Calculated properties

* ordered KNa<sub>0.5</sub>Li<sub>0.5</sub>Se (space group P-4m2, No. 115): LC-ωPBE calculated band gap 8.17 eV
* ordered Rb<sub>0.5</sub>K<sub>1.5</sub>ZnSe<sub>2</sub> (space group Cm, No. 8): r2SCAN0+SOC calculated band gap 4.03 eV
* ordered MoS<sub>0.5</sub>SeTe<sub>0.5</sub> (space group Pm, No. 6), under biaxial strain of -2% in the (001) plane: rVV10 calculated band gap 0.79 eV
* ScAl2Si2 (space group P-3m1): HSE06 calculated band gap 0.00 eV
* TiRhAg<sub>2</sub>Al<sub>8</sub> (space group P422, No. 89): r2SCAN calculated band gap 0.00 eV
* K2AgIrCl6 (space group P-3m1), +1% uniaxial strain along [1-100], other dimensions held: rSCAN calculated band gap 2.27 eV
* cesium monoxide (space group Fm-3m, No. 225), with the lattice vectors of Rb<sub>2</sub>O: HSE06 calculated band gap 3.08 eV; vs measured: Cs2O (R-3m): band gap 2.0 eV (n-type)
* lunar caustic (space group R3c, No. 161): HSE12s calculated band gap 3.60 eV
* Al5C3N (space group P63mc), +1.5% biaxial strain in the (10-10) plane: PBEsol calculated band gap 0.58 eV; vs measured: unstrained Al5C3N (alloy, P63/mmc): band gap 2.2 eV
* V<sub>4</sub>GaSiN<sub>2</sub> (space group P-6m2, No. 187): LDA calculated band gap 0.00 eV
* dibismuth tetroxide (space group C2/c, No. 15): vdW-DF3-opt2 calculated band gap 1.05 eV; vs measured: optical gap 2.0 eV (monoclinic, powder, UV-Vis diffuse reflectance)
* chalcopyrite copper aluminium disulphide (space group I-42d, No. 122): HSE06 calculated band gap 3.18 eV; vs measured: band gap 3.5 eV (chalcopyrite, direct)